{"formula": "CaAgRhH6", "sg": "F-43m", "xc": "PBEsol", "total (electronic + ionic) dielectric constant": 10.9}
{"formula": "Ge7C3", "sg": "Imm2", "xc": "r2SCAN", "density [g/cc]": 5.716, "avg. NN distance r_NN [Å]": 2.119, "a [Å]": 3.518, "b lattice parameter [Å]": 3.548, "cell length c [Å]": 25.34, "C-site bond length averaged over the 4 nearest neighbours [Å]": 2.068}
{"formula": "RhSn2", "sg": "Fm-3m", "case": "-2% biaxial strain in the (001) plane", "xc": "WC", "atomic volume [Å^3/atom]": 20.8, "experimental value": "unstrained RhSn2 (I4/mcm): volume = 19.25 Å³/atom (diffraction)"}
{"formula": "Ti2Ni", "sg": "I4/mmm", "case": "-1.2% biaxial strain in the (001) plane", "xc": "r2SCAN", "DOS near E_F (about ±0.2 eV) [states/eV per atom]": 0.732, "mean magnitude of the group velocity on the Fermi surface [10⁵ m/s]": 3.609, "elastic strain energy [meV per atom]": 2.435, "mean biaxial stress (tension positive) [GPa]": -2.119}
{"formula": "tetragonal PbTiO3", "case": "under biaxial strain of +3% in the (100) plane, other dimensions fixed", "xc": "PET-OMAD-S+D3(BJ) (machine-learned potential)", "elastic strain energy [meV per atom]": 16.07, "mean biaxial stress (tension positive) [GPa]": 6.376}
{"formula": "HfSn2", "sg": "Cmcm", "case": "biaxially strained by -2.25% in the (001) plane", "xc": "PBEsol", "lowest q = 0 optical phonon frequency ν_opt (minus sign if imaginary) [cm-1]": 58.35}
{"formula": "In3SeS", "sg": "P2/m", "xc": "PBEsol", "remark": "without LO-TO splitting", "highest-frequency Γ mode without LO–TO splitting [cm-1]": 197}
{"formula": "MgGeAs2O8", "sg": "C2/m", "xc": "r2SCAN", "max. Γ phonon freq. (computed cell) [cm-1]": 964.7}
{"formula": "Sr2As2O2Te2Se", "sg": "C2/m", "xc": "r2SCAN+D3(BJ)", "hole eff. mass (directional harmonic avg.) [m0]": 0.258}
{"formula": "HfZnNi", "sg": "I4mm", "xc": "PBEsol", "remark": "without LO-TO splitting", "highest-frequency Γ mode without LO–TO splitting [cm-1]": 222}
{"formula": "Hf2S", "sg": "P63/mmc", "case": "[11-20] axis strained uniaxially by +2.4%", "xc": "SCAN", "DOS near E_F (about ±0.2 eV) [states/eV per atom]": 0.410}
{"formula": "RbBiS2", "sg": "R3m", "xc": "HSE06", "formation energy per atom [eV/atom]": -0.77}